crystal, symmetry, system, theory, result, observed
gugiaite (BeCa2Si2O7), -, -, DFT-r2SCAN, "maximum thickness-shear mode (TSM) coupling k² 6.0 %; largest transverse piezoelectric stress coefficient e31,f of a film clamped in plane 0.59 C/m²; max. harvester FoM e31,f²/ε 4.6 GPa", -
VTe, P4/nmm, -, r²SCAN+rVV10, formation enthalpy -0.33 eV/atom, -
Ti2GeO6, No. 72, -, r²SCAN+U, mean atomic volume 17.5 Å³/atom, -
AlSiSe, No. 166, -, DFT-HSE06, theoretical VBM–CBM gap 1.92 eV, -
InZrPt2, No. 225, -, DFT-r2SCAN, theoretical VBM–CBM gap 0.00 eV, -
NiPdSi2, Pmc21, -, DFT-r2SCAN, B_0 172 GPa, -
cubic Sn2K2O3, -, -, DFT-r2SCAN, energy cost of O2 loss 6.43 eV per molecule; relative mass loss Δm/m_0 for the first O2 release step 13.2 %, -
α-CdP2, -, -, DFT-r2SCAN, mean atomic volume 23.4 Å³/atom, volume 23.07 Å³/atom (diffraction)
Ca3MgTe4, Cmmm, -, "diffusion Monte Carlo on cohesion (with LDA's fixed nodes, against r²SCAN)", change in cohesive energy on going from DFT to diffusion QMC -0.01 eV/atom, -
MnTi3, No. 71, -, DFT-r2SCAN, mass per unit volume 5.44 g/cm3; E_hull (compound itself excluded from the hull) 2 meV per atom; E_coh per atom 4.38 eV/atom; density of states at the Fermi level 0.66 per eV per atom, -
V3CAs, Cmcm, -, DFT-PBEsol, magnetic moment per atom 0.00 μ_B/atom, -
La2O2Te, No. 139, "gap: HSE06, wavelength: 589, thickness: 500", DFT-r2SCAN, theoretical Kane energy E_P of the lowest direct interband transition 1.65 eV, -
zinc-blende MnTe, -, -, r²SCANh, theoretical minimum direct energy gap 2.84 eV; bandgap calculated with spin–orbit coupling (SOC) 2.68 eV; mass per unit volume 4.74 g/cm3; E_hull (compound itself excluded from the hull) -192 meV per atom, "MnTe (zincblende, F-43m): band gap 3.2 eV (film); MnTe (α, NiAs type, P63/mmc): density 6.08 g/cm³ (293 K, X-ray unit cell volume)"
Ta4Mn3Os, Pmmm, -, DFT-r2SCAN, B_0 269 GPa, -
Mg7SiN6, No. 72, -, diffusion Monte Carlo on cohesion (with LDA's fixed nodes), diffusion Monte Carlo cohesive energy 4.16 eV/atom, -
Mg3TeO6, No. 148, -, diffusion Monte Carlo on cohesion (with LDA's fixed nodes), diffusion Monte Carlo cohesive energy 4.60 eV/atom, -